Computed values

Calculations on hcp Fe (space group P63/mmc) (+1% uniaxial strain along [1-100]) with TM yield a density of states within about 0.2 eV of the Fermi energy of 1.209 states/eV per atom, a mean magnitude of the group velocity on the Fermi surface of 3.565 10⁵ m/s, a strain energy of 1.618 meV atom⁻¹ and a σ_uniaxial (tensile > 0) of 5.102 GPa.
With DFT-PBEsol, we obtain for Ta4Fe2NiPtSn4 (space group I-4) a lowest zone-center optical phonon frequency (negative if imaginary) of 90.84 cm-1.
Calculations on NbTaMo2As6 (space group Cm, #8) (12 GPa) with vdW-DF3-opt2 yield a density of states within about 0.2 eV of the Fermi energy of 0.400 states/eV per atom.
With TASK, we obtain for dimanganese boride (space group I4/mcm, #140) (6 GPa) a density of states within about 0.2 eV of the Fermi energy of 0.735 states/eV per atom.
With DFT-r2SCAN, we obtain for LaIn2BiSe4 (space group P2/m) (-1.2% biaxial strain in the (010) plane) a median optical transition energy of 2.923 eV, a strain energy of 2.021 meV atom⁻¹ and a ⟨σ_∥⟩ (tension positive) of -0.872 GPa.
Calculations on GaInCu2S4 (space group I-42m, #121) (6 GPa) with PET-OMAD-S (machine-learned potential) yield a V/N of 18.2 Å^3/atom.
Calculations on Ag2Mg2Sr3As4 (space group P-3m1, #164) with DFT-r2SCAN yield an electron effective mass m* of 0.06 mₑ.
With DFT-PBEsol, we obtain for Al4NP2As (space group P3m1, #156) a formation energy per atom of -0.51 eV per atom.
Calculations on potassium hexafluorophosphate (space group R-3, #148) with DFT-PBEsol yield an electron effective mass m* of 0.62 mₑ.
With SCAN+rVV10, we obtain for HfAgScSe4 (space group Imma, #74) an electron effective mass m* of 0.27 mₑ.
Calculations on LiH2I (space group P21/m, #11) (ε_biax = +1.5% in the (001) plane, all other strains zero) with r2SCAN+D3(BJ) yield a strain energy of 0.161 meV atom⁻¹ and a ⟨σ_∥⟩ (tension positive) of 0.586 GPa.
Calculations on 1T-niobium disulfide (-1.5% strain along the [0001] axis, no transverse cell relaxation) with DFT (LDA) yield a density of states within about 0.2 eV of the Fermi energy of 0.615 states/eV per atom and a mean magnitude of the group velocity on the Fermi surface of 4.415 10⁵ m/s.
With r2SCAN+D3(BJ), we obtain for C13H17I2N5O2Pt (space group P-1, #2) an electron effective mass m* of 3.85 mₑ.
With MACE-MPA-0 (machine-learned potential), we obtain for NiCuPt4W2 (space group P4/nmm, #129) a bulk modulus B_0 of 288 GPa.
Calculations on β-manganese monoboride (-0.75% (010) biaxial strain) with SevenNet-0 (machine-learned potential) yield a V/N of 8.3 Å^3/atom. Experimentally, unstrained MnB (Pnma) has a volume of 8.59 Å³/atom (300 K, diffraction).
With DFT-HSE06, we obtain for RuBi2TiO6 (space group R3, #146) an electron effective mass m* of 0.41 mₑ.
With DFT-PBEsol, we obtain for NaGaTe2 (space group Cccm) a formation energy per atom of -0.49 eV per atom.
With PET-OMat-S (machine-learned potential), we obtain for ordered CaS0.5Se0.5 (space group I-42d, #122) an isotropic shear modulus μ (Hill approximation) of 5.01 GPa, a VRH Young's modulus of 14.36 GPa, an elastic constant C11 of 39.37 GPa, an elastic constant C12 of 34.91 GPa, an elastic constant C13 of 35.05 GPa and an elastic constant C33 of 38.11 GPa.
Calculations on Pd7Ir (space group Fm-3m, #225) with DFT-r2SCAN yield a density of states within about 0.2 eV of the Fermi energy of 1.639 states/eV per atom, an isotropic shear modulus μ (Hill approximation) of 61.68 GPa, a VRH Young's modulus of 168.5 GPa, an elastic constant C11 of 254.3 GPa, an elastic constant C12 of 186.5 GPa and an elastic constant C44 of 91.98 GPa.
With SevenNet-l3i5 (machine-learned potential), we obtain for Pt2CoW2Si4 (space group P3m1, #156) a bulk modulus B_0 of 178 GPa.
With HSE12, we obtain for orthorhombic lutetium nickelate (+6.75% [010]/[100] shear strain) a magnetization M of 0.20 Bohr magnetons per atom.
With r2SCAN+SOC, we obtain for marcasite cobalt pernitride a density of states within about 0.4 eV of the Fermi energy of 0.279 states/eV per atom, a largest single-site spin moment (m_max) of 0.562 Bohr magnetons and a maximum on-site orbital magnetic moment (absolute value) of 0.011 Bohr magnetons.
Calculations on Zn3FeMn2 (space group P4/mmm, #123) with DFT-PBEsol (remark: not the ground state) yield a V/N of 12.5 Å^3/atom.
Calculations on SnGaYSi (space group P4/mmm, #123) with DFT-r2SCAN yield a density of states within about 0.2 eV of the Fermi energy of 0.370 states/eV per atom.
With DFT-HSE06, we obtain for AlFe6Ge2 (space group P-62m, #189) (remark: doubtful: it relaxed to a cell whose proportions differ from the given one's by over 8%) a magnetization M of 1.84 Bohr magnetons per atom.
With r2SCAN+D3(BJ), we obtain for SnCu6O8 (space group Fm-3m, #225) (6 GPa) a density of states within about 0.4 eV of the Fermi energy of 0.416 states/eV per atom.
With r2SCAN+D3(BJ), we obtain for Lu2Br5 (space group P21/m) a theoretical band gap E_g of 0.00 eV.
With DFT (LDA), we obtain for a sheet of Ge2SeTe (-1.5% biaxial strain in its plane) a theoretical E_g (direct) of 0.552 eV.
With PET-OMat-S (machine-learned potential), we obtain for ZnMgRu2Cr (space group Pmmn, #59) an isotropic shear modulus μ (Hill approximation) of 69.81 GPa, a VRH Young's modulus of 175.1 GPa, a Poisson's ratio ν_H in the Hill approximation of 0.254, an isotropic aggregate V_P of 5.175 km s⁻¹, a transverse wave speed c_T in a polycrystalline solid of 2.971 km s⁻¹ and a Debye temperature Θ_D from the average sound velocity of 403.5 K.
With DFT-r2SCAN, we obtain for Co2Cu3Mo (space group P-6m2, #187) a lattice constant a of 2.561 Å, a lattice parameter c of 12.98 Å, a density ρ of 9.105 g/cm3 and an average nearest-neighbor distance of 2.559 Å.
Calculations on Ru2BiO6 (space group P-31m) with DFT-r2SCAN yield a lattice constant a of 5.244 Å, a lattice parameter c of 4.752 Å, a density ρ of 7.440 g/cm3, an average nearest-neighbor distance of 2.002 Å, a shortest O nearest-neighbour distance of 1.957 Å and a largest O–ligand distance in the first coordination shell of 1.957 Å.
Calculations on Al2CuPt3 (space group P3m1, #156) with DFT-HSE06 yield a theoretical band gap E_g of 0.00 eV.